When unstrained Ni (Fm-3m) is measured, the volume is 10.94 Å³/atom (293 K, diffraction). Within GGA-PBEsol, hcp Ni (P6_3/mmc) (uniaxial strain ∥ [0001]: +3%) is found to have a volume of 10.6 Å3/atom.